Compound	Symmetry	System	Theory	Remark	Result	lab value
tetragonal NiKF3	P4/mmm, tetragonal	-	DFT (PBE)	doubtful	calculated band gap Eg 0.57 eV	NiKF3 (cubic perovskite, Pm-3m): band gap = 6.2 eV (approximate value)
tetragonal Pb2Cs2Cl3Br3	P-4m2, tetragonal	pressure: 1 GPa	PBE+D3	-	harmonic average of the effective mass of holes over crystal directions 0.124 m₀	-
tetragonal NiRuWTi	P4mm, tetragonal	-	PET-OMat-S (machine-learned potential)	without LO-TO splitting	highest optical phonon frequency at Γ 269 cm⁻¹	-
fcc Fe	Fm-3m	-	DFT (PBE)	not the ground state	volume 10.7 Å3/atom	volume = 11.58 Å³/atom (diffraction)
orthorhombic ThSe2	Pnma, orthorhombic	-	r²SCAN+SOC	-	volume 25.8 Å3/atom	volume = 25.41 Å³/atom (diffraction)
monoclinic CoPt3GeSi3	Pm, monoclinic	pressure: 5 GPa	r2SCAN meta-GGA	-	near-Fermi-level density of states (DOS, window half-width ≈ 0.2 eV) 0.251 states/eV per atom	-
rhombohedral InSbSe3	R3m, rhombohedral	pressure: 8 GPa	LAK	-	near-Fermi-level density of states (DOS, window half-width ≈ 0.2 eV) 0.316 states/eV per atom	-
orthorhombic Pd3Ir2	Immm, orthorhombic	-	DFT (PBEsol)	-	unit-cell edge length a 2.720 angstrom; unit cell dimension b 3.872 angstrom; unit cell dimension c 13.56 angstrom; ρ_calc 16.37 g/cc; mean nearest-neighbour distance 2.679 angstrom; shortest Ir–X distance (X in the first shell) 2.636 angstrom	-
Pb2MgMoO6	I4/m	-3% biaxial strain in the (001) plane	DFT (PBE)	-	harmonic average of the effective mass of holes over crystal directions 0.446 m₀; strain energy per atom 13.89 meV atom⁻¹; ⟨σ∥⟩ (tension positive) -5.730 GPa	-
hexagonal ordered W0.5Mo0.5Te2	P-6m2, hexagonal	biaxial ε∥ = -1.5%, (0001) plane	rev-vdW-DF2	-	unit-cell edge length a 3.482 angstrom; unit cell dimension c 14.20 angstrom; ρ_calc 8.803 g/cc; mean nearest-neighbour distance 2.725 angstrom; shortest Mo–X distance (X in the first shell) 2.722 angstrom; longest Mo–neighbour distance in the first coordination sphere 2.722 angstrom	-
hexagonal Pb2RbPBr2	P-6m2, hexagonal	-	DFT (PBE)	-	unit-cell edge length a 4.301 angstrom; unit cell dimension c 12.55 angstrom; ρ_calc 5.705 g/cc; mean nearest-neighbour distance 3.190 angstrom; shortest Br–X distance (X in the first shell) 3.379 angstrom; longest Br–neighbour distance in the first coordination sphere 3.384 angstrom	-
rhombohedral Rb2TeCl3Br3	R3m, rhombohedral	-	DFT (PBEsol)	-	calculated band gap Eg 2.13 eV	-
rock-salt GeS	-	-	DFT (PBEsol)	-	ρ_calc 4.572 g/cc; mean nearest-neighbour distance 2.669 angstrom; unit-cell edge length a 5.338 angstrom; average S-site bond length (6 nearest neighbors) 2.669 angstrom	GeS (amorphous): density = 3.31 g/cm³
orthorhombic SSeI4	Cmmm, orthorhombic	pressure: 1 GPa	rev-vdW-DF2	-	volume 36.3 Å3/atom	-
orthorhombic Cd2Mg2SeTe3	Amm2, orthorhombic	-1% axial strain in the [001] direction	DFT (PBE)	-	calculated band gap Eg 1.13 eV	-
fcc Cu	-	-	r2SCAN meta-GGA	-	near-Fermi-level density of states (DOS, window half-width ≈ 0.2 eV) 0.284 states/eV per atom; average Fermi velocity 11.49 10⁵ m/s; G_VRH 56.63 GPa; Young's modulus (Voigt–Reuss–Hill average) 152.2 GPa; stiffness matrix element C11 200.2 GPa; stiffness matrix element C12 144.0 GPa	shear modulus = 44 GPa (approximate), Young's modulus = 117 GPa (bulk material), C11 = 170 GPa (fcc, single crystal, listed beside 0 K calculations), C12 = 123 GPa (fcc, single crystal, 298 K)